Simulation summary

Q: What does PET-OMAD-S (machine-learned potential) give for Hf5Zr [#187]?
A: The heat of formation is 0.0 eV atom⁻¹.

Q: What does DFT (PBE) give for GaAlO3 [#8]?
A: The heat of formation is -2.4 eV atom⁻¹.

Q: What does DFT (PBEsol) give for a sheet of Bi5SbTe9?
A: The heat of formation is -0.2 eV atom⁻¹.

Task: estimate the DFT (PBE) result for YZnAsO [P4/nmm].
Answer: heat of formation -1.8 eV atom⁻¹

Task: estimate the PET-MAD-S 1.6 (machine-learned potential) result for Cu3Au-type PtCu3.
Answer: heat of formation -0.2 eV atom⁻¹
Experimentally, PtCu3 (Pm-3m) has a formation enthalpy of -43.19 kJ/mol (powder, direct synthesis calorimetry).

Task: estimate the DFT (PBE) result for MgZn2O3 [Cmc21].
Answer: heat of formation -1.8 eV atom⁻¹

Q: What does DFT (PBE) give for Al3GaAs2N2 [#42]?
A: The heat of formation is -0.5 eV atom⁻¹.

Q: What does rev-vdW-DF2 give for NbMo2ReS8 [Pm] (remark: doubtful: it includes the strain energy of another functional's geometry)?
A: The heat of formation is -1.1 eV atom⁻¹.

Task: estimate the PET-OMAD-S (machine-learned potential) result for HfTiS2Se2 [#6] (remark: doubtful: it includes the strain energy of another functional's geometry).
Answer: heat of formation -1.3 eV atom⁻¹

Q: What does DFT (PBE) give for HfTa2Nb2C5 [Imm2]?
A: The heat of formation is -0.7 eV atom⁻¹.

Task: estimate the MACE-MPA-0+D3(BJ) (machine-learned potential) result for Te6O11Br2 [#63].
Answer: heat of formation -1.2 eV atom⁻¹

Q: What does PET-OMAD-S (machine-learned potential) give for pyrite-type rhodium diselenide?
A: The heat of formation is -0.5 eV atom⁻¹.

Q: What does DFT (PBEsol) give for a sheet of GeSb2S2Te2 [R3m] (1 layer) (remark: doubtful: it includes the strain energy of another functional's geometry)?
A: The heat of formation is -0.1 eV atom⁻¹.

Q: What does DFT-LDA give for Mn3Fe3Ge2 [#38] (remark: doubtful: it includes the strain energy of another functional's geometry)?
A: The heat of formation is -0.1 eV atom⁻¹.

Task: estimate the DFT (PBEsol) result for Li2AgIn [#216].
Answer: heat of formation -0.3 eV atom⁻¹

Task: estimate the r2SCAN meta-GGA result for CoAl2 [#164] (remark: doubtful: it includes the strain energy of another functional's geometry).
Answer: heat of formation -0.2 eV atom⁻¹

Q: What does SCAN give for ZrHf2TiO8 [#2] (remark: doubtful: it includes the strain energy of another functional's geometry)?
A: The heat of formation is -3.7 eV atom⁻¹.

Task: estimate the RPBE+D3 result for orthorhombic silicon disulfide [#72] (remark: doubtful: it includes the strain energy of another functional's geometry).
Answer: heat of formation -0.7 eV atom⁻¹
In the lab, it shows a formation enthalpy of -250.6 kJ/mol, or -0.8658 eV/atom (298 K).

Task: estimate the r2SCAN meta-GGA result for Cd3ZnO4 [Pmmm].
Answer: heat of formation -1.3 eV atom⁻¹

Task: estimate the SevenNet-l3i5 (machine-learned potential) result for SnGe3Se2Te2 [Pm].
Answer: heat of formation -0.2 eV atom⁻¹

Task: estimate the PBE+D3 result for SnGeBi4Te8 [#8] (remark: doubtful: it includes the strain energy of another functional's geometry).
Answer: heat of formation -0.2 eV atom⁻¹

Q: What does PET-OMat-S (machine-learned potential) give for CdHgSSe [#160]?
A: The heat of formation is -0.4 eV atom⁻¹.

Q: What does DFT (PBE) give for a sheet of Hf3ZrSe6S2?
A: The heat of formation is -1.4 eV atom⁻¹.

Q: What does DFT-LDA give for Hf3Si3N8 [#44] (remark: doubtful: it includes the strain energy of another functional's geometry)?
A: The heat of formation is -1.7 eV atom⁻¹.